{"formula": "K2AuF4", "sg": "#12", "case": "P2/c before relaxation", "xc": "DFT-PBE", "V/N [Å³/atom]": 18.5}
{"formula": "CsRb3Cl2Br2", "sg": "#139", "xc": "DFT-PBE", "computed electronic band gap [eV]": 4.44}
{"formula": "monoclinic NiP2", "sg": "C2/c", "case": "-1.6% biaxial strain in the (100) plane", "xc": "DFT (LDA)", "remark": "without LO-TO splitting", "ω_max(Γ) [cm⁻¹]": 503}
{"formula": "ThRu2Ge2", "sg": "#139", "xc": "DFT-PBEsol", "bulk modulus K [GPa]": 169}
{"formula": "Y2Sc2AlInP6", "sg": "P2/m", "xc": "DFT-r2SCAN", "ρ_calc [g/cc]": 4.067, "average nearest-neighbor distance [Å]": 2.698, "lattice parameter along the a axis [Å]": 6.688, "b-axis lattice constant [Å]": 3.867, "c-axis lattice parameter [Å]": 9.400, "interaxial angle β in the conventional cell [deg]": 90.06}
{"formula": "Sr2Hg4CdSn", "sg": "#166", "xc": "DFT-PBE", "lowest q = 0 optical phonon frequency ν_opt (minus sign if imaginary) [cm⁻¹]": 24.88}
{"formula": "ordered In0.75Ga0.25P", "sg": "#6", "xc": "MACE-MPA-0+D3(BJ) (machine-learned potential)", "V/N [Å³/atom]": 24.4}
{"formula": "IrNi5Cu2Al8", "sg": "#65", "case": "-2.4% strain applied along the [100] axis", "xc": "PET-OMat-S (machine-learned potential)", "V/N [Å³/atom]": 12.5}
{"formula": "tungsten dioxide", "sg": "#194", "xc": "rVV10", "electron effective mass [mₑ]": 0.59}
{"formula": "Hf2Ni2GeSi", "sg": "Pmn21", "xc": "DFT (LDA)", "formation energy from the elements [eV/atom]": -0.90}
{"formula": "ordered W0.75Mo0.25S2", "sg": "#25", "case": "-0.5% isotropic strain within the (010) plane", "xc": "GFN1-xTB (tight binding)", "V/N [Å³/atom]": 17.0}
{"formula": "Li2Pb2Mg2O5", "sg": "P-3m1", "xc": "SCAN", "V/N [Å³/atom]": 11.7}
{"formula": "ordered Ga0.5Al0.5N", "sg": "#156", "xc": "DFT-PBE", "V/N [Å³/atom]": 11.2}
{"formula": "Fe9Pt2Ge", "sg": "#65", "case": "-1.5% strain applied along the [100] axis", "xc": "DFT-PBE", "DOS within ~0.4 eV of EF [states/eV per atom]": 0.965, "spin polarisation near the Fermi level [%]": -39.40, "highest spin magnetic moment among all atomic sites [Bohr magnetons]": 2.642, "E_strain [meV per atom]": 1.601, "uniaxial stress σ (positive in tension) [GPa]": -2.772}
{"formula": "Hg2Mg4Se3Te3", "sg": "#156", "xc": "PET-MAD-S 1.6 (machine-learned potential)", "elastic constant C44 [GPa]": 12.07, "Poisson's ratio from the Hill-averaged bulk and shear moduli": 0.349, "isotropic aggregate VP [km/s]": 3.462, "aggregate shear-wave velocity VS [km/s]": 1.667, "θD from the mean sound velocity [K]": 178.1}
{"formula": "GeSb2STe3", "case": "isolated sheet, uniaxially strained by -0.8% along a shortest lattice vector", "xc": "DFT-r2SCAN", "remark": "doubtful", "conduction band minimum below the vacuum level [eV]": 4.01}
{"formula": "VSeTe", "sg": "#164", "case": "ordering with P-3m1 symmetry, 25% of pairs unlike", "xc": "DFT-r2SCAN", "computed electronic band gap [eV]": 0.00}
{"formula": "CsPbClBr2", "sg": "#123", "xc": "DFT-PBE", "computed lowest direct bandgap [eV]": 1.702, "lab value": "CsPbClBr2 (alloy, Pnma): band gap = 2.59 eV"}
{"formula": "zinc blende aluminum nitride", "case": "in the unit cell of GaN", "xc": "r2SCAN+D3(BJ)", "harmonic average of the effective mass of holes over crystal directions [mₑ]": 0.624}
{"formula": "ordered In0.5Ga0.5P", "sg": "#123", "xc": "DFT-r2SCAN", "computed electronic band gap [eV]": 0.00, "lab value": "In0.5Ga0.5P (phase not stated): band gap = 1.83 eV (p-type layer in tandem cell)"}
{"formula": "SrHfPt2", "sg": "#38", "xc": "DFT (LDA)", "V/N [Å³/atom]": 20.8}
{"formula": "Au2BrF", "sg": "#109", "xc": "r2SCAN+D3(BJ)-ATM", "lowest q = 0 optical phonon frequency ν_opt (minus sign if imaginary) [cm⁻¹]": 47.65}
{"formula": "ordered In0.5Al0.5N", "sg": "#26", "case": "+0.8% isotropic strain within the (001) plane", "xc": "BLYP", "computed lowest direct bandgap [eV]": 1.386, "lab value": "In0.5Al0.5N (alloy, wurtzite, P63mc): optical gap = 2.56 eV (film, sputtered on sapphire, degenerate n-type 10^20-10^21 cm-3, Burstein-Moss shifted)"}
{"formula": "ordered Ta0.5Nb0.5N", "sg": "#156", "case": "under 20 GPa pressure", "xc": "PET-OMat-S (machine-learned potential)", "V/N [Å³/atom]": 12.4}
{"formula": "Ba3SrCo4O12", "sg": "Pm", "case": "no spin", "xc": "DFT-r2SCAN", "remark": "doubtful", "DOS within ~0.4 eV of EF [states/eV per atom]": 0.704}
{"formula": "GaSbTe3", "sg": "#12", "xc": "DFT (LDA)", "DOS within ~0.2 eV of EF [states/eV per atom]": 0.377}
{"formula": "Pd2AuAg", "sg": "#12", "case": "under 15 GPa pressure", "xc": "r2SCAN+SOC", "density of states at the Fermi level [states/eV per atom]": 0.490, "average Fermi velocity [10⁵ m/s]": 5.767}
{"formula": "ordered Sn0.5Ge0.5S", "sg": "#166", "xc": "MACE-MPA-0 (machine-learned potential)", "remark": "without LO-TO splitting", "ω_max(Γ) [cm⁻¹]": 235}
{"formula": "InB3N3P", "sg": "Pmm2", "xc": "PET-OMat-S+D3(BJ) (machine-learned potential)", "lowest q = 0 optical phonon frequency ν_opt (minus sign if imaginary) [cm⁻¹]": -109.3}
{"formula": "TaPtS4", "sg": "#12", "xc": "PBE+D3(BJ)", "avg. NN distance at the S site (3 neighbors) [Å]": 2.444}
{"formula": "Sc2Ge2O5", "sg": "#164", "xc": "DFT-PBE", "remark": "doubtful", "harmonic average of the effective mass of holes over crystal directions [mₑ]": 1.877}
{"formula": "KLi2AuO2", "sg": "I4mm", "case": "+0.5% uniaxial strain along [110]", "xc": "DFT-PBE", "lattice parameter along the a axis [Å]": 3.937, "c-axis lattice parameter [Å]": 11.59, "ρ_calc [g/cc]": 5.211, "average nearest-neighbor distance [Å]": 2.124, "min. O–1NN distance [Å]": 2.017, "longest O–X distance (X = first-shell neighbor) [Å]": 2.305}